| formula | symmetry | experiment | functional | result |
|---|---|---|---|---|
| K2NaInAs2 | Ibam | - | DFT-HSE06 | calculated direct band gap 1.42 eV |
| In4Sb3P | Pmm2 | - | DFT-HSE06 | calculated direct band gap 0.23 eV; ρ_calc 5.47 g/cm^3; ΔE vs. competing phases 30 meV atom⁻¹ |
| AgCNO | Cmcm | - | DFT-HSE06 | calculated direct band gap 3.71 eV |
| anti-PbCl2-type Rb2S | - | - | DFT-HSE06 | calculated direct band gap 3.11 eV; calculated band gap including spin-orbit coupling 3.11 eV |
| NaGaSi2O6 clinopyroxene | - | - | DFT-HSE06 | calculated direct band gap 6.50 eV; calculated band gap including spin-orbit coupling 6.41 eV; ρ_calc 3.86 g/cm^3; ΔE vs. competing phases 11 meV atom⁻¹ |
| CaNb2O4 | Pbcm | - | DFT-HSE06 | calculated direct band gap 2.38 eV; ρ_calc 5.53 g/cm^3; ΔE vs. competing phases -95 meV atom⁻¹ |
| ilmenite CdTiO3 | R-3 | density 5.8 g/cm³ (ilmenite); CdTiO3 (R-3): band gap 4.0 eV (film, 151.04 nm, UV-Vis transmission), band gap 4.03 eV (film, 174.85 nm, UV-Vis transmission) | r²SCANh | calculated direct band gap 4.52 eV; calculated band gap including spin-orbit coupling 4.41 eV; ρ_calc 5.90 g/cm^3; ΔE vs. competing phases -27 meV atom⁻¹ |
| CuCdAuSiTe4 | I-4 | - | DFT-HSE06 | calculated direct band gap 0.91 eV; calculated band gap including spin-orbit coupling 0.68 eV |
| Sr3In2P4 | Pnnm | - | DFT-HSE06 | calculated direct band gap 1.31 eV |
| NaTaO3 | R-3c | NaTaO3 (orthorhombic, Pnma): band gap 4.1 eV (direct); NaTaO3 (perovskite type, Pnma): density 7.119 g/cm³ (X-ray cell volume); NaTaO3 (perovskite): band gap 4.0 eV (undoped photocatalyst) | B3LYP | calculated direct band gap 4.45 eV; calculated band gap including spin-orbit coupling 4.32 eV; ρ_calc 6.94 g/cm^3; ΔE vs. competing phases -57 meV atom⁻¹ |
| BaCa2RhO5 | Immm | - | DFT-HSE06 | calculated direct band gap 1.62 eV; calculated band gap including spin-orbit coupling 1.62 eV |
| calcium ferrite-type MgAl2O4 | Pnma | MgAl2O4 (Fd-3m): density 3.58 g/cm³ (293 K) | r²SCAN0 | calculated direct band gap 8.76 eV; ρ_calc 4.03 g/cm^3; ΔE vs. competing phases 90 meV atom⁻¹ |